At the MACE-MPA-0 (machine-learned potential) level, Ga2SbS4 in #87 (under biaxial strain of +2.4% in the (001) plane) shows a lowest zone-centre optic mode frequency (negative when imaginary) of -58.79 cm⁻¹.
According to HSE06 hybrid DFT, ordered In0.5Ga0.5B2N3 in #8 has a calculated band gap Eg of 1.83 eV.
According to DFT (PBEsol), RhGaLi2O4 in #10 (keeping the Li2InRhO4 lattice) (remark: without LO-TO splitting) has an ω_max(Γ) of 508 cm⁻¹.
According to HSE06 hybrid DFT, theta-aluminum oxide in #12 has a calculated band gap Eg of 6.58 eV. Experiment gives it a band gap of 7.4 eV (θ).
According to rVV10, gold cyanide in #183 (remark: without LO-TO splitting) has an ω_max(Γ) of 2205 cm⁻¹. Experimentally, AuCN (P6mm) has a highest zone-centre phonon of 2236 cm⁻¹ (powder, infrared spectroscopy).
At the DFT-LDA level, AgCu in #187 shows a DOS near EF (about ±0.2 eV) of 0.299 states/eV per atom and an avg. Fermi velocity vF of 11.18 10⁵ m/s.
According to r2SCAN meta-GGA, LuBaTe2 in #166 has an intrinsic resistivity at 300 K of 26.0 μΩ·cm.
According to PET-MAD-S 1.6 (machine-learned potential), KClF2 in #194 has an atomic volume of 23.1 Å3/atom.
At the LDA (VWN) level, GaAl2P2As in P3m1 (+2.25% biaxial strain in the (0001) plane) shows a calculated band gap Eg of 1.07 eV.
According to SCAN, Sc6As2PSe3 in #12 has a DOS near EF (about ±0.4 eV) of 0.400 states/eV per atom.
At the B1WC level, Cs3SO4H in P-43m shows a calculated Eg^dir of 4.222 eV.
At the WC level, Al2NbW5 in #115 shows a DOS near EF (about ±0.2 eV) of 0.300 states/eV per atom.
According to optB88-vdW, InZnIrZr in #216 (+1% [110] uniaxial strain) has an atomic volume of 17.9 Å3/atom.
According to r2SCAN meta-GGA, PtPdSr2H8 in #12 has a mean bond length at the Sr site for 12-fold coordination of 2.708 Å.
At the HISS level, WPd3 in I4/mmm (-1% uniaxial strain along [110]) shows an atomic volume of 14.5 Å3/atom.
At the r2SCAN meta-GGA level, ordered InP0.5Sb0.5 in #12 shows a DOS near EF (about ±0.2 eV) of 0.454 states/eV per atom, an avg. Fermi velocity vF of 7.980 10⁵ m/s, a Voigt–Reuss–Hill shear modulus of 25.36 GPa, a Young's modulus (Voigt–Reuss–Hill average) of 67.41 GPa, a νH of 0.329 and a speed of sound (longitudinal, polycrystalline) of 3.910 km s⁻¹.